First-principles data

## Sc₂Y₃AlN₆ (scandium yttrium aluminum nitride) (P2/m, #10)
vdW-DF results
remark: doubtful
mean electron mass: 0.26 m_e

## W₃MoTe₈ (tungsten molybdenum telluride) (Pm, #6), +3.38% shear deformation between [001] and [100]
PBE+D3(BJ) results
density of states within about 0.4 eV of the Fermi level: 0.318 states/eV per atom
energy relative to the unstrained cell: 0.384 meV/atom
shear stress: -0.093 GPa

## Zn4TeSe2S (P-42m)
Stillinger-Weber (force field) results
volume: 23.6 Å³/atom

## cubic perovskite lead metastannate (Pm3̄m, #221), under 9 GPa pressure
HSE06@PBE results
calculated smallest direct gap: 4.130 eV
expt.: PbSnO3 (Fd-3m) at ambient pressure: band gap 2.8 eV (powder, UV-vis diffuse reflectance)

## In₂SbAs (F4̄3m, #216)
PET-OMat-S (machine-learned potential) results
energy of formation: -0.15 eV/atom

## MgZn₃SSe₃ (Pm, #6), +2% (001) biaxial strain, out-of-plane dimension fixed
DFT-LDA results
hole mass (harmonic mean over directions): 0.293 m_e
energy relative to the unstrained cell: 7.275 meV/atom
mean in-plane stress, positive in tension: 2.729 GPa

## In3GaP4 (P-43m), -3.6% uniaxial strain along [110]
PBE+D3(BJ) results
volume: 23.9 Å³/atom

## In₂GaP₃ (indium gallium phosphide) (Cm, #8)
DFT (PBE) results
mean distance from the P site to its 4 nearest neighbours: 2.517 Å

## epsilon-iron monosilicide (P2₁3, #198), uniaxial strain ∥ [111]: +0.8%
HSE03 results
remark: doubtful: the step to a band edge, which was taken from another method's bands, may not hold here
calculated smallest direct gap: 1.284 eV
expt.: unstrained FeSi (P213): smallest direct gap 0.08 eV (single crystal, 4.2 K, infrared reflectivity and THz spectroscopy)

## Tl₂LiBiCl₆ (thallium lithium bismuth chloride) (P4/mmm, #123)
revPBE results
hole mass (harmonic mean over directions): 0.199 m_e

## In₂GaAl₃P₆ (indium gallium aluminum phosphide) (P4̄m2, #115)
DFT (PBE) results
remark: doubtful
mean electron mass: 0.32 m_e

## AgTlSe₂ (silver thallium selenide) (I4̄m2, #119)
DFT (PBEsol) results
volume: 23.8 Å³/atom
expt.: AgTlSe2 (P-31m): volume 28.01 Å³/atom (diffraction)

## Zn₅Ge (zinc germanide) (R32, #155), ε_biax = +0.75% in the (0001) plane
PET-OMat-S (machine-learned potential) results
remark: doubtful: it relaxed to a cell whose proportions differ from the given one's by over 8%
volume: 16.6 Å³/atom

## Cd4SSe2Te (Pm), +2.25% biaxial strain in the (010) plane
HSE06 hybrid DFT results
calculated smallest direct gap: 1.128 eV

## CuAu-ordered InGaSb₂, uniaxial strain ∥ [110]: -1%
DFT (PBEsol) results
lowest optical phonon at the zone centre (negative if imaginary): 41.19 cm⁻¹

## In₄P₃As (Cm, #8)
DFT (PBEsol) results
shortest distance from In to its first shell of neighbours: 2.538 Å
longest distance from In to its first shell of neighbours: 2.626 Å